DFT results

W3MoS8 in Imm2, +1.5% biaxial strain in the (010) plane; PBE+D3(BJ); calculated smallest direct gap: 1.504 eV; vs experiment: Mo0.25W0.75S2 (alloy, P63/mmc): optical gap 1.9 eV (1 layer, reflectance contrast at room temperature)
HgCd7S6Te2 in P3m1, +2% biaxial strain in the (0001) plane; PBE+D3(BJ); volume: 27.5 Å³ per atom
tantalum vanadium oxide Ta3VO10 in Pm, No. 6, (001) biaxial strain, ε = +1%; PBE; lattice constant a: 3.967 Å; lattice constant b: 3.855 Å; lattice constant c: 12.72 Å; density: 6.434 g/cm³; mean distance to the nearest neighbour: 1.854 Å; shortest distance from V to its first shell of neighbours: 1.605 Å
copper iron diselenide in R-3m, No. 166, initialized in the C2/m phase; PBEsol; density: 7.276 g/cm³; mean distance to the nearest neighbour: 2.504 Å; lattice constant a: 3.421 Å; lattice constant c: 18.73 Å; shortest distance from Cu to another atom: 2.546 Å; vs experiment: CuFeSe2 (eskebornite, Pm-3m): density 5.44 g/cm³ (calculated from X-ray cell)
hafnium tantalum molybdenum carbide HfTaMoC3 in C2/c, No. 15, under uniaxial strain of +2% in the [010] direction; PBE; longest distance from C to its first shell of neighbours: 2.306 Å; mean transverse strain: -0.500 %
elemental antimony in Pm-3m, No. 221, under 1 GPa; AM05; volume: 28.5 Å³ per atom; vs experiment: Sb (Pm-3m) at ambient pressure: volume 31.55 Å³/atom (diffraction)
CaPd2P2 in I4/mmm; r2SCAN; lowest optical phonon at the zone centre (negative if imaginary): 66.62 cm⁻¹
Ta2VC3 in P-3m1; RPBE; density of states within about 0.2 eV of the Fermi level: 0.413 states/eV per atom
SnSi4C5 in Imm2; PBEsol (remark: without LO-TO splitting); highest zone-center phonon: 863 cm⁻¹
tetragonal SrHfO3 in I4/mcm, +0.75% uniaxial strain along [100]; PET-OMat-S (machine-learned potential); energy relative to the unstrained cell: 0.529 meV/atom; uniaxial stress, positive in tension: 1.602 GPa
CdZn4O5 in Cm, +1.6% biaxial strain in the (001) plane, other dimensions held; PBEsol (remark: doubtful: the gap is so narrow that the bands may be inverted); electron effective mass: 0.05 electron masses
FePt2Ni intermetallic in Cmmm, No. 65; LDA; volume: 12.7 Å³ per atom
Au7Ag in Pmmm, -0.75% uniaxial strain along [001]; EAM (force field); energy relative to the unstrained cell: 0.136 meV/atom; uniaxial stress, positive in tension: -0.336 GPa
Sr4IBr7 in Cm; r2SCAN; density: 3.643 g/cm³; mean distance to the nearest neighbour: 3.071 Å; lattice constant a: 13.93 Å; lattice constant b: 9.354 Å; lattice constant c: 9.922 Å; β of the conventional cell: 133.0 °
MgGeN2 in R3m; PBE; elastic constant C44: 53.16 GPa; Poisson's ratio (Hill average): 0.274; longitudinal speed of sound in a polycrystal: 7.233 km/s; transverse speed of sound in a polycrystal: 4.038 km/s; elastic Debye temperature: 579.7 K
Fe2Ni3 in I4/mmm; PBE; density of states within about 0.2 eV of the Fermi level: 0.721 states/eV per atom; spin polarisation near the Fermi level: -52.85 %; largest spin moment on one atom: 2.642 μB
ordered Ge2Sn0.5Si0.5N4 in R3m, No. 160; r2SCAN; volume: 10.2 Å³ per atom
ordered W0.25Mo0.75S2 in Pmm2, No. 25, (010) biaxial strain, ε = +1.5%; r2SCAN+D3(BJ); volume: 18.3 Å³ per atom
tantalum aluminum carbide Ta3Al3C5 in P63/mmc, No. 194; r2SCAN; formation energy: -0.42 eV per atom
ordered PbSe0.25Te0.75 in C2/m, No. 12; LDA; formation energy: -0.44 eV per atom
cubic sodium tetraselenoantimonate; PET-OMat-S (machine-learned potential); volume: 27.0 Å³ per atom; vs experiment: volume 26.38 Å³/atom (diffraction)
Sr2H2ClBr in P4mm, at 16 GPa; PBEsol; volume: 15.7 Å³ per atom
manganese tungsten oxide in P2/c, No. 13, ferromagnetic; PBE+U; volume: 12.1 Å³ per atom; vs experiment: MnWO4 (P2/c): volume 11.53 Å³/atom (diffraction)
Ge in R-3m; r2SCAN+rVV10; volume: 22.9 Å³ per atom; vs experiment: Ge (Fd-3m): volume 22.63 Å³/atom (diffraction)
anti-CdI2-type Ti2O in P-3m1; PBEsol; density of states within about 0.2 eV of the Fermi level: 0.362 states/eV per atom
ordered Hg0.25Cd0.75S0.5Se0.5 in P3m1, No. 156, (0001) biaxial strain, ε = +1%; Stillinger-Weber (force field); volume: 26.6 Å³ per atom
Zn8S7Se in P3m1; LDA; electron effective mass: 0.15 electron masses
InAlAsBi in Pmm2; PBEsol; formation energy: -0.06 eV per atom
NaMgNdHg intermetallic in F-43m, No. 216, +2% [001] uniaxial strain, lateral dimensions fixed; SevenNet-l3i5 (machine-learned potential) (remark: not the ground state); energy relative to the unstrained cell: 1.235 meV/atom; uniaxial stress, positive in tension: 0.719 GPa
tetragonal barium metatitanate, (001) biaxial strain, ε = +2%; CHGNet 0.3.0+D3(BJ) (machine-learned potential); energy relative to the unstrained cell: 8.102 meV/atom; mean in-plane stress, positive in tension: 4.669 GPa
indium aluminum antimonide In2AlSb3 in P3m1, No. 156; revPBE+D3(BJ); volume: 32.5 Å³ per atom
Li2Zn intermetallic in R3m, No. 160, constrained to the Li2Ag lattice; PBE; density of states within about 0.2 eV of the Fermi level: 0.414 states/eV per atom; mean Fermi velocity: 7.802 10⁵ m/s